MoSi63 in P-43m; DFT (r2SCAN); maximum atomic magnetic moment μ_max 1.23 Bohr magnetons; magnetization 0.00 T; E(lowest non-FM order) − E(FM) -1 meV per magnetic atom
CsTi27Mo6C30O6 in P-31m; DFT (r2SCAN); D_calc 5.26 g/cc; decomposition energy (negative if stable) 21 meV/atom; E_coh per atom 6.97 eV per atom; DOS(E_F) 0.14 per eV per atom
SmAlO3 in Pnma; hybrid DFT (HSE06); atomic volume 10.4 Å3/atom [expt.: volume = 10.46 Å³/atom (diffraction)]
Gd2Mn2O7 in Ima2; DFT (r2SCAN); maximum atomic magnetic moment μ_max 6.85 Bohr magnetons; magnetization 0.00 T; E(lowest non-FM order) − E(FM) -2 meV per magnetic atom
GaSb; hybrid DFT (HSE06); computed minimum direct energy gap 0.88 eV; bandgap calculated with spin–orbit coupling (SOC) 0.64 eV [expt.: band gap = 0.75 eV (zincblende, 300 K, direct), band gap = 0.81 eV (zincblende, 4 K)]
Li6ZnGe3Te2S8 in C2; r2SCAN+rVV10; D_calc 3.23 g/cc; decomposition energy (negative if stable) 24 meV/atom; E_coh per atom 3.59 eV per atom
Ba4V2O8Te in C2/m; DFT (r2SCAN); D_calc 4.81 g/cc; E_coh per atom 5.77 eV per atom
CuCrO4 in Cmcm; r2SCAN+U; maximum atomic magnetic moment μ_max 0.72 Bohr magnetons; magnetization 0.00 T; E(lowest non-FM order) − E(FM) -3 meV per magnetic atom
MgAl2Te4 in R-3m; the study of doping limits (r2SCAN+rVV10, against HSE06's band edges); p-type doping limit relative to the valence band maximum 0.28 eV; upper limit of the Fermi level under n-type doping, measured down from the CBM 0.60 eV
BaPdCd in P4/nmm; DFT-PBEsol; formation enthalpy -0.44 eV per atom
CuGaGe2P4 in I-4; r2SCAN+rVV10; rigidity modulus 60 GPa; modulus of elasticity in tension 149 GPa
Mg27Cd8PoTe36 in Pm; HSEsol; D_calc 4.38 g/cc; decomposition energy (negative if stable) 23 meV/atom
Hf5N6(0001) surface in P-3m1; PET-MAD, on structures that it relaxed and DFT didn't (remark: on (0001), O next to Hf, H to Hf and N); H2O dissociation barrier from the adsorbed state, with energies and relaxed structures from a machine-learned interatomic potential 0.27 eV; transition-state energy for H2O dissociation (MLIP energies and geometries) -0.21 eV
TiTa2Au2C2(0001) surface in R-3m; DFT (r2SCAN); surface energy γ 1.29 J/m2
RuIr2O6 in P42/mnm; DFT (r2SCAN); magnetic moment per atom 0.03 μB/atom
Ag2HgSiSeS3 in Cm; hybrid DFT (HSE06); energy cost of the most favourable interchange of two atoms of different species 0.17 eV